DFT results

crystal	symmetry	case	method	calculated smallest direct gap [eV]	experimental value
zinc-blende CdS	F-43m	(110) surface, 14.4 Å film	GGA-PBEsol	1.405	bulk CdS (sphalerite, F-43m): band gap = 2.42 eV (298 K)
rhombohedral InF3(11-20)	R-3c	13.5 Å film	HSE06@PBE	5.154	bulk InF3 (R-3c): band gap = 8.2 eV
alpha-PbO	-	two-dimensional crystal, 5 layers	GGA-PBEsol	1.789	bulk PbO (P4/nmm): smallest direct gap = 2.84 eV (300 K, optical absorption)
CuPt-ordered InGaP2(11-20)	-	4.0 Å film	HSE06@PBE	2.760	bulk Ga0.5In0.5P (CuPt-ordered, R3m): band gap = 1.85 eV (298 K, ordered alloy, smallest gap observed)
tetragonal PbFBr	P4/nmm	-	HSE06@PBE	3.453	-
rhombohedral BiSbSTe2	R3m	two-dimensional crystal, 2 layers	PBE+D3(BJ)	0.536	-
cotunnite-type CaH2(010)	Pnma	3.5 Å film	PBE0@PBE	5.458	-
orthorhombic HgGeSe2(100)	Pmn21	9.8 Å film	HSE	1.088	-
tetragonal Li3PS4(100)	I-42m	13.9 Å film	PBE0@PBE	4.098	-
HfO2	-	(001) surface slab, about 8 Å thick, with Se for the outermost O	HSE	2.132	-
2H-SiC(10-10)	P63mc	13.3 Å film, hydrogen-capped	GGA-PBE	2.994	bulk SiC (3C, F-43m): smallest direct gap = 6.0 eV (298 K)
monoclinic YTaO4(100)	P21	5.1 Å film	GGA-PBEsol	3.084	bulk YTaO4 (C2/c): optical gap = 5.0 eV (single crystal, absorption edge from Tauc plots of polarized transmittance)
trigonal In2AlP2As	P3m1	-	r2SCAN+D3(BJ)	1.291	-
delafossite LaCuO2(11-20)	R-3m	5.7 Å film	HSE	3.049	-
orthorhombic perovskite MgGeO3	-	-	HSE06@PBE	4.824	MgGeO3 (Pbca): optical gap = 5.68 eV (polycrystal, 295 K, diffuse reflectance)
tetragonal GaAl2P3(100)	I-4m2	7.7 Å film	HSE06@PBE	2.538	-
PbSe	Cmcm	sheet, 1 layer	HSEsol	1.766	bulk PbSe (rocksalt, Fm-3m): smallest direct gap = 0.29 eV (300 K)
monoclinic Ge2SSe(010)	Cm	7.7 Å film	HSEsol	1.347	bulk Ge2SSe (alloy, Pnma): smallest direct gap = 1.38 eV (polarised absorption and photoreflectance)
Cd5HgS6	Cm	-	PBE0@PBE	2.419	-
brucite MgH2O2	P-3m1	two-dimensional crystal, 1 layer	HSE06@PBE	4.958	-
tetragonal Cu2CdTiS4	I-42m	-	r²SCAN	0.997	-
orthorhombic TiO2	Pnma	-	PBEsol+U	3.655	TiO2 (anatase, I41/amd): smallest direct gap = 3.5 eV
CaZrS3	Pnma	(010) surface, 5.5 Å film	DFT-LDA	1.653	-
Ge2SeTe	P21/m	sheet, 1 layer	rev-vdW-DF2	0.696	-